DFT results

compound  space group  system  lab value  theory  result
PdNiGe  P4/nmm  ε_[001] = -1%, uniaxial  -  SevenNet-l3i5 (machine-learned potential)  energy relative to the unstrained cell 0.617 meV/atom; uniaxial stress, positive in tension -1.443 GPa
Zr4RhCu  Cmmm  -  -  r2SCAN  volume 19.3 Å³/atom
AlP2  P6/mmm  -  -  HSE06  mean Fermi velocity 13.63 10⁵ m/s
NaBr3  P-1  -  -  PET-OMAD-S (machine-learned potential)  bulk modulus 7 GPa
Sc2GeSe  R-3m  -  -  PBEsol  volume 20.1 Å³/atom
GeSn2Se6  C2/m  -  -  r²SCAN+rVV10  volume 25.3 Å³/atom
BaSrSnO4  Cmcm  -  -  rigid-ion Morse (force field)  bulk modulus 104 GPa
TiCu2Al  Fm-3m  -  a = 6.024 Å  PBEsol  lattice constant a 5.957 Å; density 6.344 g/cm³; mean distance to the nearest neighbour 2.580 Å
AuRhS2  R-3m  -  -  PBEsol  electron effective mass 0.33 m_e
ZrTa3Si2Ge2Te4  Fmm2  -  -  r²SCAN+D3(BJ)  formation energy -0.49 eV/atom
ordered Cd0.6Mg0.4Te  R3m  -  -  PBEsol  volume 33.8 Å³/atom
In2B2AsBi3  C2  -  -  PBEsol  density of states within about 0.2 eV of the Fermi level 0.049 states/eV per atom; shear modulus (Hill average) 29.78 GPa; Young's modulus (Hill average) 76.39 GPa; Poisson's ratio (Hill average) 0.283; longitudinal speed of sound in a polycrystal 3.558 km/s; transverse speed of sound in a polycrystal 1.958 km/s
Ru4RhAg  P-6m2  -  -  HSE06  density of states within about 0.2 eV of the Fermi level 0.841 states/eV per atom
NbMn4Al  F-43m  -  -  LDA  density of states within about 0.2 eV of the Fermi level 1.486 states/eV per atom; largest spin moment on one atom 0.001 μB; spin polarisation near the Fermi level 54.21 %
LaRh2Si2C  I4/mmm  on the lattice of LaRh2Si2N  -  r²SCAN+SOC  density of states within about 0.2 eV of the Fermi level 0.402 states/eV per atom
SnSTe  I2_12_12_1  ε_[100] = -2%, uniaxial  -  r2SCAN  lowest optical phonon at the zone centre (negative if imaginary) 10.08 cm⁻¹